Calculated properties

SevenNet-0 (machine-learned potential) gives LiAg2Ga (#225) an average volume per atom of 16.3 Å³/atom.
MACE-MPA-0 (machine-learned potential) gives In3Ga3Al2N8 (#6) an average volume per atom of 12.8 Å³/atom.
r2SCAN gives ilmenite NiTiO3 (R-3) an average volume per atom of 10.0 Å³/atom. When it is measured, the volume is 10.08 Å³/atom (diffraction).
PBEsol gives Heusler AlV3 an average volume per atom of 13.4 Å³/atom.
PET-OMat-S (machine-learned potential) gives tetragonal PbTiO3 (P4mm) an average volume per atom of 14.0 Å³/atom. As measured, it has a volume of 12.67 Å³/atom (158 K, diffraction).
r²SCAN+rVV10 gives SnBiSbTe4 (#160) an average volume per atom of 33.3 Å³/atom.
PET-MAD-S 1.6 (machine-learned potential) gives Al3Ag (#221) an average volume per atom of 16.1 Å³/atom.
MACE-MPA-0 (machine-learned potential) predicts that monoclinic AlNbO4 has an average volume per atom of 12.3 Å³/atom.
PBEsol gives In2Al2As3Sb (Amm2) an average volume per atom of 26.9 Å³/atom.
EAM (force field) gives Fe2PtNi (#47) an average volume per atom of 11.8 Å³/atom.
PET-OMat-S (machine-learned potential) gives ordered ZnS0.2Se0.8 (#160) an average volume per atom of 22.9 Å³/atom.
LDA gives ordered GaTe0.5Se0.5 (#186) an average volume per atom of 26.6 Å³/atom.
PBEsol predicts that chalcopyrite AgGaSe2 (I-42d) has an average volume per atom of 24.5 Å³/atom. When it is measured, the volume is 24.26 Å³/atom (diffraction).
SevenNet-0 (machine-learned potential) gives HfWO4 (#4) an average volume per atom of 11.9 Å³/atom.
MACE-MPA-0 (machine-learned potential) gives Co3Ge2 (P-6m2) an average volume per atom of 13.0 Å³/atom.
PBE+D3(BJ) predicts that rhombohedral Bi2Se3 has an average volume per atom of 28.1 Å³/atom. Experiment gives Bi2Se3 (R-3m) a volume of 28.38 Å³/atom (diffraction).
SevenNet-0 (machine-learned potential) gives ordered Ta0.75Nb0.25N (#5) an average volume per atom of 11.0 Å³/atom.
MACE-MPA-0 (machine-learned potential) gives Mg2Zn2TeSe3 (#160) an average volume per atom of 27.2 Å³/atom.
r2SCAN gives GeC3Si4O16 (C2) an average volume per atom of 11.1 Å³/atom.
PBE gives InAl3P2Sb2 (Pmm2) an average volume per atom of 26.5 Å³/atom.
SevenNet-l3i5 (machine-learned potential) predicts that pyrite-type CuS2 has an average volume per atom of 16.3 Å³/atom. Experimentally, it has a volume of 16.17 Å³/atom (diffraction).
PET-MAD-S 1.6+D3(BJ) (machine-learned potential) predicts that Cd3HgSeS3 (#6) has an average volume per atom of 26.0 Å³/atom.
PBEsol gives Al2CS (#160) an average volume per atom of 15.8 Å³/atom.
PBEsol predicts that Mg2BiSbN4 (I-4m2) has an average volume per atom of 12.3 Å³/atom.
Stillinger-Weber (force field) predicts that ordered ZnS0.5Te0.5 (#160) has an average volume per atom of 24.3 Å³/atom.
MACE-MPA-0 (machine-learned potential) predicts that PtPdSi2 (#31) has an average volume per atom of 15.0 Å³/atom.
LDA predicts that ordered SnS1.5Se0.5 (#26) has an average volume per atom of 22.4 Å³/atom.
PBE predicts that BaSr2PbO (P4/mmm) has an average volume per atom of 30.0 Å³/atom.
Stillinger-Weber (force field) predicts that ordered Cd0.5Hg0.5S (#156) has an average volume per atom of 25.0 Å³/atom.
MACE-MPA-0 (machine-learned potential) predicts that tetragonal scheelite BiVO4 (#88) has an average volume per atom of 13.1 Å³/atom. Measurements on BiVO4 (Pbcn) find a volume of 13.46 Å³/atom (diffraction).
PBEsol gives Nb3W3C5 (#8) an average volume per atom of 11.4 Å³/atom.
rev-vdW-DF2 gives GeIn2Te4 (R3m) an average volume per atom of 30.0 Å³/atom.